Calculated properties

Q: What does revPBE+D3 give for WB4 in P63/mmc?
A: The cell length a is 2.915 Å and the cell parameter along the c axis is 10.926 Å.

When YS (Fm-3m) is measured, a = 5.466 Å.
Q: What does r²SCAN give for rocksalt yttrium monosulphide?
A: The cell length a is 5.527 Å.

Experimentally, CrPt3 (Pm-3m) has a = 3.873 Å (diffraction).
Q: What does HSE06+D3 give for L12 CrPt₃?
A: The cell length a is 3.852 Å.

In experiments on Ni3Al (Pm-3m), a = 3.57 Å (property table).
Task: estimate the vdW-DF3-opt2 result for gamma′-trinickel aluminide.
Answer: cell length a 3.541 Å

Experimentally, CdGa2S4 (I-4) has a = 5.553, c = 10.172 Å.
Q: What does RPBE give for defect chalcopyrite cadmium gallium sulfide?
A: The cell length a is 5.749 Å and the cell parameter along the c axis is 10.514 Å.

Experimentally, La3CuO2S3 (Pnma) has a = 14.032, b = 3.934, c = 12.521 Å (diffraction, on the paper's own axes).
Task: estimate the BEEF-vdW result for La3CuO2S3 in Pnma.
Answer: cell length a 14.174 Å, b-axis lattice constant 3.966 Å and cell parameter along the c axis 12.648 Å

In the lab, KSb (P21/c) shows a = 7.156, b = 6.917, c = 13.355 Å (diffraction, on the paper's own axes).
Q: What does r²SCAN give for KSb in P2₁/c, no. 14?
A: The cell length a is 7.229 Å, the b-axis lattice constant is 6.991 Å, the cell parameter along the c axis is 13.477 Å and the interaxial angle β is 115.01 deg.

Experiment gives Ce2O3 (P-3m1) a = 3.888, c = 6.062 Å (hexagonal).
Task: estimate the optB88-vdW result for dicerium trioxide in P3̄m1, no. 164.
Answer: cell length a 3.842 Å and cell parameter along the c axis 6.027 Å

Measurements on NaLuS2 (R-3m) find a = 3.891 Å (X-ray diffraction).
Q: What does rev-vdW-DF2 give for sodium lutetium sulfide in R3̄m, no. 166?
A: The cell length a is 3.877 Å and the cell parameter along the c axis is 19.778 Å.

As measured, CdSe (F-43m) has a = 6.052 Å (cubic).
Q: What does BEEF-vdW give for zinc-blende CdSe in F-43m?
A: The cell length a is 6.248 Å.

Experiment gives HgCl2 (Pnma) a = 12.735, b = 5.963, c = 4.325 Å (diffraction, on the paper's own axes).
Q: What does vdW-DF2 give for corrosive sublimate in Pnma, no. 62?
A: The cell length a is 13.029 Å, the b-axis lattice constant is 6.251 Å and the cell parameter along the c axis is 4.473 Å.

Q: What does r2SCAN+D4 give for Rb₂In₂(Te₄O₁₀)(TeO₃)₂ in P1̄, no. 2?
A: The cell length a is 5.770 Å, the b-axis lattice constant is 7.587 Å, the cell parameter along the c axis is 11.161 Å, the angle between the b and c axes is 79.52 deg, the interaxial angle β is 89.36 deg and the angle between the a and b axes is 70.40 deg.

Experimentally, NiO (Fm-3m) has a = 4.17 Å (powder XRD).
Task: estimate the r2SCAN+rVV10 result for cubic nickelous oxide.
Answer: cell length a 4.150 Å

In the lab, HfMo2 (Fd-3m) shows a = 7.56 Å (C15 Cu2Mg type).
Task: estimate the GGA-PBE result for C15 HfMo₂.
Answer: cell length a 7.576 Å

Measurements on Cs2SnBr6 (Fm-3m) find a = 10.77 Å (powder, diffraction).
Task: estimate the optB86b-vdW result for vacancy-ordered double perovskite cesium hexabromostannate(IV).
Answer: cell length a 10.798 Å

When FeBO3 (R-3c) is measured, a = 4.628, c = 14.488 Å (calcite type, 298 K, X-ray powder diffraction).
Task: estimate the HSE06+D3 result for calcite-type iron(III) borate (remark: D3 may have made this false).
Answer: cell length a 4.604 Å and cell parameter along the c axis 14.429 Å

Measurements on CuSO4·5H2O (P-1) find a = 5.968, b = 6.096, c = 10.637 Å (single crystal, 100 K, single-crystal X-ray diffraction, on the paper's own axes).
Task: estimate the vdW-DF3-opt2 result for chalcanthite (CuSO₄·5H₂O).
Answer: cell length a 5.970 Å, b-axis lattice constant 6.007 Å, cell parameter along the c axis 10.690 Å, angle between the b and c axes 77.70 deg, interaxial angle β 82.37 deg and angle between the a and b axes 73.11 deg

Measurements on NiP2 (C2/c) find a = 6.374, b = 5.616, c = 5.629 Å (single crystal, 100 K, single-crystal X-ray diffraction, on the paper's own axes).
Task: estimate the r2SCAN0 result for monoclinic NiP2 in C2/c.
Answer: cell length a 6.461 Å, b-axis lattice constant 5.552 Å, cell parameter along the c axis 5.582 Å and interaxial angle β 118.98 deg

Experimentally, BaCoF4 (Cmc21) has a = 4.217, b = 14.657, c = 5.866 Å (296 K, diffraction, on the paper's own axes).
Task: estimate the GGA-PBE result for BaCoF4 in Cmc21.
Answer: cell length a 4.224 Å, b-axis lattice constant 14.899 Å and cell parameter along the c axis 5.924 Å

When PrScO3 (Pnma) is measured, a = 5.78, b = 8.025, c = 5.608 Å (diffraction, on the paper's own axes).
Task: estimate the rVV10 result for orthorhombic praseodymium scandium oxide.
Answer: cell length a 5.866 Å, b-axis lattice constant 8.113 Å and cell parameter along the c axis 5.665 Å

Q: What does r2SCAN+rVV10 give for K₂Mn(SO₄)₂·2H₂O in P1̄, no. 2?
A: The cell length a is 6.473 Å, the b-axis lattice constant is 7.194 Å, the cell parameter along the c axis is 10.622 Å, the angle between the b and c axes is 72.60 deg, the interaxial angle β is 74.23 deg and the angle between the a and b axes is 70.49 deg.

Experiment gives Pb3O4 (P42/mbc) a = 8.815, c = 6.565 Å (minium, 298 K, X-ray diffraction).
Task: estimate the PBE+D3 result for Pb3O4 in P42/mbc.
Answer: cell length a 8.883 Å and cell parameter along the c axis 6.719 Å

As measured, BaB6 (Pm-3m) has a = 4.28 Å (CaB6 type, X-ray diffraction).
Q: What does r2SCAN+rVV10 give for BaB6 in Pm-3m?
A: The cell length a is 4.260 Å.

Experiment gives TiO2 (P42/mnm) a = 4.594, c = 2.958 Å (rutile, 298 K).
Task: estimate the PBE0 result for rutile TiO2 in P42/mnm.
Answer: cell length a 4.579 Å and cell parameter along the c axis 2.944 Å

In the lab, CaMgSi (Pnma) shows a = 7.476, b = 4.426, c = 8.301 Å (powder XRD, on the paper's own axes).
Task: estimate the OFR2 result for calcium magnesium silicide in Pnma, no. 62.
Answer: cell length a 7.414 Å, b-axis lattice constant 4.390 Å and cell parameter along the c axis 8.244 Å

Measurements on ZrIrSn (P-62c) find a = 7.321, c = 7.322 Å (single crystal, single-crystal X-ray diffraction).
Task: estimate the r²SCAN result for ZrIrSn in P6̄2c, no. 190.
Answer: cell length a 7.346 Å and cell parameter along the c axis 7.404 Å

Measurements on CsO2 (I4/mmm) find a = 6.28 Å (tetragonal, powder X-ray diffraction).
Q: What does GGA-PBEsol give for tetragonal caesium superoxide?
A: The cell length a is 4.325 Å and the cell parameter along the c axis is 7.172 Å.

Task: estimate the r²SCAN result for Tl₂BiP₂S₇ in C2/c, no. 15.
Answer: cell length a 23.330 Å, b-axis lattice constant 6.755 Å, cell parameter along the c axis 18.832 Å and interaxial angle β 120.55 deg

As measured, LaAu2Ge2 (I4/mmm) has a = 4.422, c = 10.45 Å (ThCr2Si2-type tetragonal, 300 K, powder XRD).
Task: estimate the GGA-PBEsol result for LaAu₂Ge₂ in I4/mmm, no. 139.
Answer: cell length a 4.419 Å and cell parameter along the c axis 10.440 Å

Experiment gives Ag2Nb(S2)(P2S6) (Pnma) a = 12.219, b = 26.372, c = 6.752 Å (diffraction, on the paper's own axes).
Task: estimate the LDA result for Ag2Nb(S2)(P2S6) in Pnma (remark: it relaxed far from the starting structure).
Answer: cell length a 11.842 Å, b-axis lattice constant 26.075 Å and cell parameter along the c axis 6.655 Å

In the lab, TiNi (Pm-3m) shows a = 3.019 Å (CsCl type).
Q: What does LDA give for B2 TiNi in Pm-3m?
A: The cell length a is 2.938 Å.

Measurements on CsCl (Pm-3m) find a = 4.118 Å (CsCl type).
Task: estimate the revPBE+D3 result for B2 caesium chloride.
Answer: cell length a 4.197 Å